Simulation summary

- open-framework silicon (Si24) (space group Cmcm), start: r²SCAN: G0W0@r²SCAN least direct gap by G0W0 from r2SCAN 1.21 eV, excess of the least direct gap over the band gap by G0W0 from r2SCAN 0.05 eV [experimental value: smallest direct gap = 1.51 eV (single crystal, optical absorption)]
- Zr₁₅WO₃₂ (space group I4̄2m): PBE0 density 6.45 g/cm³, energy above competing phases 53 meV/atom
- ZnBe₂S₃ (space group Cc): r²SCAN density 3.11 g/cm³, energy above competing phases 17 meV/atom, cohesive energy 4.11 eV/atom
- La₃PbC (space group Pm3̄m): r²SCAN+rVV10 shear modulus 44 GPa, Young's modulus 107 GPa